Simulation summary

Formula, Symmetry, Case, Functional, Remark, Result, measured
Al4AsP3, P-43m, -, MACE-MPA-0 (machine-learned potential), without LO-TO splitting, maximum zone-center phonon frequency (no LO-TO splitting) 402 1/cm, -
Ni3Pt, "R-3m, rhombohedral", FM, DFT (r2SCAN), -, theoretical Eg 0.0 eV, -
TaTiGe2, "Cmmm, orthorhombic", at a pressure of 5 GPa, DFT (r2SCAN), doubtful, mean Fermi speed 4.644 10⁵ m/s, -
WTa2C3, "C2/m, monoclinic", at a pressure of 10 GPa, DFT (r2SCAN), -, volume 11 Å^3/atom, -
ordered Zr0.5Ti0.5N, "R-3m, rhombohedral", -, rSCAN, -, density of states within about 0.2 eV of the Fermi energy 0.396 states/eV per atom; mean Fermi speed 6.742 10⁵ m/s, -
Al2CuPt, "P-3m1, trigonal", -, PET-OMAD-S (machine-learned potential), without LO-TO splitting, maximum zone-center phonon frequency (no LO-TO splitting) 269 1/cm, -
Co2NiMn, "P4mm, tetragonal", -, DFT (PBE), -, density of states within about 0.2 eV of the Fermi energy 1.401 states/eV per atom; spin polarization ratio near the Fermi energy -3.76 %; maximum spin magnetic moment on a single atom 1.754 μ_B, -
AlCu, P4/mmm, "+2% biaxial strain in the (110) plane, other dimensions held", DFT (PBE), without LO-TO splitting, maximum zone-center phonon frequency (no LO-TO splitting) 227 1/cm, -
ordered Si0.5Ge0.5, "Pmma, orthorhombic", "+2.4% (100) biaxial strain, out-of-plane dimension fixed", DFT (PBE), without LO-TO splitting, maximum zone-center phonon frequency (no LO-TO splitting) 448 1/cm, "Si0.5Ge0.5 (diamond-type random alloy, Fd-3m): highest zone-centre phonon 490 cm⁻¹ (film, 300 K, Raman scattering)"
Ti5HfN6, "P-6m2, hexagonal", -, PET-MAD-S 1.6 (machine-learned potential), -, lowest optical phonon frequency at Γ (imaginary shown as negative) 86.22 1/cm, -
ordered Cd0.5Zn0.5S, "P3m1, trigonal", +1% equibiaxial strain in (0001), DFT (PBEsol), -, unit-cell parameter a 3.977 Å; c 6.483 Å; crystal density 4.524 g/cm³; mean NN distance 2.381 Å; minimum distance from Zn to its nearest neighbors 2.319 Å; distance from zinc to the furthest atom in its first coordination sphere 2.394 Å, -
InGa3TeSe3, P3m1, +2% uniaxial strain along [11-20], PBE+D3(BJ), -, E(ε) − E(0) 2.017 meV per atom; uniaxial stress σ (positive in tension) 1.246 GPa, -
RbYAl8, C2/m, -, DFT (r2SCAN), -, density of states within about 0.2 eV of the Fermi energy 0.220 states/eV per atom, -
FeAg2LuO4, "C2/m, monoclinic", -, DFT (PBE), -, maximum spin magnetic moment on a single atom 3.980 μ_B, -
GeBi4Te7, "P-3m1, trigonal", -, AM05, -, directional harmonic mean hole mass ⟨1/mh*⟩⁻¹ 0.086 m0, -
ordered BaHf0.25Zr0.25Ti0.5O3, "Amm2, orthorhombic", +1% equibiaxial strain in (100), PET-OMat-S (machine-learned potential), -, volume 14 Å^3/atom, -